Simulation summary

PET-OMAD-S (machine-learned potential) gives Br1 Sb1 Sn2 in No. 187 a mean atomic volume of 30.8 Å^3/atom.

DFT-PBE gives Fe3Co intermetallic in No. 221 a mean atomic volume of 11.8 Å^3/atom.

PET-MAD-S 1.6 (machine-learned potential) predicts that α-Ti in No. 194 (-2.4% equibiaxial strain in (10-10)) has a mean atomic volume of 17.1 Å^3/atom. When unstrained Ti (P63/mmc) is measured, the volume is 17.66 Å³/atom (diffraction).

DFT-PBE predicts that SrPbAl4Te8 in P422 has a mean atomic volume of 33.5 Å^3/atom.

SevenNet-l3i5 (machine-learned potential) gives indium copper oxide (InCu7O4) in No. 12 (remark: doubtful: it relaxed to a cell whose proportions differ from the given one's by over 8%) a mean atomic volume of 13.7 Å^3/atom.

PBE+U predicts that VRhO3 in R3c has a mean atomic volume of 10.8 Å^3/atom.

PET-OMAD-S (machine-learned potential) predicts that lanthanum zinc titanium oxide (La2ZnTi3O10) in No. 119 has a mean atomic volume of 12.2 Å^3/atom.

DFT-PBE predicts that titanium tin antimonide (Ti6SnSb) in No. 187 (at p = 7.5 GPa) has a mean atomic volume of 16.9 Å^3/atom.

PET-OMAD-S+D3(BJ) (machine-learned potential) gives Ba1 Ca1 Hf1 O6 Ti1 in No. 82 (at p = 2.5 GPa) a mean atomic volume of 12.2 Å^3/atom.

DFT-PBE predicts that fcc Pt has a mean atomic volume of 15.6 Å^3/atom. In experiments on it, the volume is 15.09 Å³/atom (diffraction).

DFT-PBEsol predicts that Nb6RhPt in P4/mmm has a mean atomic volume of 16.7 Å^3/atom.

PET-OMat-S (machine-learned potential) gives aluminum vanadium sulfide (AlVS4) in No. 82 a mean atomic volume of 24.8 Å^3/atom.